Task: estimate the HLE17 result for monoclinic GeCu2O4 (C2/c).
Answer: largest atomic spin magnetic moment 0.571 Bohr magnetons
As measured, GeCu2O4 (I41/amd) has an ordered moment of 0.89 μB (for Cu, 2 K, neutron powder diffraction).